Simulation summary

## SnNi₃ (No. 194), +1.2% [11̄00] uniaxial strain
HSE06 hybrid DFT results
near-Fermi-level density of states (DOS, window half-width ≈ 0.2 eV): 0.324 states/eV per atom
energy relative to the unstrained structure: 1.243 meV/atom
tension-positive uniaxial stress: 2.617 GPa

## NbRu3 (P63/mmc)
r2SCAN meta-GGA results
enthalpy of formation: -0.14 eV/atom

## SrCa2I6 (P-6)
GGA-PBEsol results
enthalpy of formation: -1.78 eV/atom

## GaIr₂Mg (No. 123), (100) plane strained biaxially by -0.75%
GGA-PBEsol results
volume per atom: 13.8 Å³/atom

## AlGa₃In₄P₈ (No. 115)
r2SCAN meta-GGA results
calculated direct gap E_g,dir: 1.529 eV

## LaBiAl2O6 (Imm2), +3% uniaxial strain along [100], other dimensions held
RS-DDH+SOC results
calculated electronic band gap: 4.77 eV

## In₂O₃ (No. 148), +1.5% [112̄0]/[11̄00] shear strain
r2SCAN+D4 results
calculated electronic band gap: 1.80 eV
expt.: unstrained In2O3 (phase not stated): optical gap 3.7 eV (direct)

## 4H-SiC, (101̄0) plane strained biaxially by +1%
Tersoff (force field) results
volume per atom: 10.3 Å³/atom
expt.: unstrained SiC (R3m): volume 10.33 Å³/atom (diffraction)

## PtPdNbTi₃ (No. 139)
HSE06 hybrid DFT results
calculated electronic band gap: 0.00 eV

## Mg₄KSb₃ (No. 166), (0001) plane strained biaxially by +2%
DD-r2SCANH results
calculated direct gap E_g,dir: 1.558 eV

## LaKCsFrI₆ (No. 216)
r2SCAN meta-GGA results
D_calc: 3.949 g/cc
average nearest-neighbor distance ⟨d_NN⟩: 3.452 Å
a: 12.96 Å
mean separation ⟨d⟩ between francium and its 12 closest neighbors: 4.585 Å
mean separation ⟨d⟩ between cesium and its 12 closest neighbors: 4.585 Å

## CuPt (P4/mmm)
r2SCAN meta-GGA results
D_calc: 15.93 g/cc
average nearest-neighbor distance ⟨d_NN⟩: 2.641 Å
a: 2.742 Å
cell length c: 3.586 Å
mean Cu-site bond distance (CN = 12): 2.675 Å
expt.: CuPt (rhombohedral mineral, R-3m): density 15.63 g/cm³ (calculated from X-ray cell)

## AlCu₂Pd (No. 216)
HSE06 hybrid DFT results
enthalpy of formation: -0.47 eV/atom

## PdIrBaO₆ (No. 149)
MACE-MPA-0 (machine-learned potential) results
enthalpy of formation: -1.28 eV/atom

## Al3BN3Sb (P3m1)
GGA-PBEsol results
enthalpy of formation: -0.65 eV/atom

## PdRb₂SSe (No. 44)
PET-OMat-S (machine-learned potential) results
min. optical phonon freq. at Γ (imag. as negative): 51.41 cm⁻¹

## CaMg5Se6 (C2/m), at 4 GPa
GGA-PBEsol results
min. optical phonon freq. at Γ (imag. as negative): 105.8 cm⁻¹
average ε_∞: 6.605
zero-frequency electronic refractive index (directional average): 2.570

## PbThCs₂SeS₃ (No. 6)
SevenNet-0 (machine-learned potential) results
remark: without LO-TO splitting
highest Γ-point phonon frequency: 258 cm⁻¹

## Ru₃TaGe₂ (No. 123)
r2SCAN meta-GGA results
remark: without LO-TO splitting
highest Γ-point phonon frequency: 255 cm⁻¹

## PtCa₂O₄ (No. 65)
MACE-MPA-0 (machine-learned potential) results
arithmetic mean of the Voigt and Reuss shear moduli: 47.82 GPa
E_Hill: 123.1 GPa
ν_VRH: 0.288
longitudinal sound velocity v_l (polycrystalline): 5.393 km/s
polycrystalline transverse sound velocity: 2.945 km/s
θ_D^el: 400.1 K

## TlK₂AsCl₆ (No. 146), (112̄0) plane strained biaxially by -0.8%
DD-RSH-CAM results
calculated direct gap E_g,dir: 4.118 eV

## AlCu₂BS₄ (No. 82), (001) plane strained biaxially by -0.8%
HISS results
volume per atom: 16.1 Å³/atom

## Y₂SiS (No. 123)
HSE06 hybrid DFT results
elastic tensor component C33: 209.4 GPa
elastic tensor component C44: 44.09 GPa
ν_VRH: 0.227
longitudinal sound velocity v_l (polycrystalline): 5.946 km/s
polycrystalline transverse sound velocity: 3.532 km/s
θ_D^el: 409.6 K

## Al₃CoTa₂ (No. 166)
EAM (force field) results
remark: doubtful: it relaxed to a cell whose proportions differ from the given one's by over 8%
volume per atom: 16.0 Å³/atom

## Ag₂Cu₄La (No. 139)
GGA-PBEsol results
remark: without LO-TO splitting
highest Γ-point phonon frequency: 253 cm⁻¹

## Al2BP2As (P3m1), +1% biaxial strain in the (0001) plane
DFT-LDA results
energy relative to the unstrained structure: 2.193 meV/atom
average in-plane normal stress (+ tensile, − compressive): 1.954 GPa

## Mg2SeTe (P3m1), at 3 GPa
PET-OMAD-S (machine-learned potential) results
volume per atom: 27.7 Å³/atom

## Sr2PdCuP2 (P-6m2)
r2SCAN meta-GGA results
volume per atom: 21.4 Å³/atom

## AuCu4In (F-43m)
SevenNet-0 (machine-learned potential) results
remark: without LO-TO splitting
highest Γ-point phonon frequency: 295 cm⁻¹

## In₇P₄As₂Sb (No. 160)
r2SCAN meta-GGA results
remark: without LO-TO splitting
highest Γ-point phonon frequency: 325 cm⁻¹

## AuCa₂N (No. 160)
GGA-PBEsol results
hole eff. mass (directional harmonic avg.): 2.818 m0
arithmetic mean of the Voigt and Reuss shear moduli: 31.36 GPa
E_Hill: 80.51 GPa
elastic tensor component C11: 101.6 GPa
elastic tensor component C12: 43.23 GPa

## HfRuCoGa (F-43m)
MACE-MPA-0 (machine-learned potential) results
min. optical phonon freq. at Γ (imag. as negative): 162.1 cm⁻¹